DFT results

[HSE06+D3] Pb4B2O10S [P21/c]: theoretical Eg = 4.2 eV [measured: band gap = 4.03 eV (monoclinic)]
[DFT-PBE] triclinic Mo2Ag2O7 (remark: it relaxed far from the starting structure): cell length a = 6.067 angstrom, cell parameter along the b axis = 7.918 angstrom, unit cell dimension c = 7.679 angstrom, unit cell angle ∠(b, c) = 116.63 deg, β = 93.44 deg, γ = 100.42 deg [measured: a = 6.097, b = 7.507, c = 7.678 Å (295 K, powder XRD, on the paper's own axes)]
[DFT-PBEsol] Y3Sc2Al3O12 [Ia-3d]: theoretical lowest direct bandgap = 4.39 eV [measured: band gap = 6.0 eV (garnet, 298 K)]
[PBE+D3] thortveitite-type Mn2P2O7 (remark: D3 may have made this false): spin magnetic moment of Mn = 4.12 μB
[optB88-vdW] Cr5Ge3 [I4/mcm]: cell length a = 9.352 angstrom, unit cell dimension c = 4.737 angstrom [measured: a = 9.41, c = 4.783 Å (D8_m (W5Si3 type))]
[r2SCAN+rVV10] Cs3Sb2Br9 [P-3m1]: theoretical Eg = 2.0 eV [measured: optical gap = 2.52 eV (powder, absorption edge)]
[r2SCAN0] In2La2BaS7 [Pbam]: formation energy from the elements = -1.9 eV atom⁻¹
[PBE+U] WAg2O4 [Pnn2]: highest phonon frequency as q → 0 including the nonanalytic term = 861 1/cm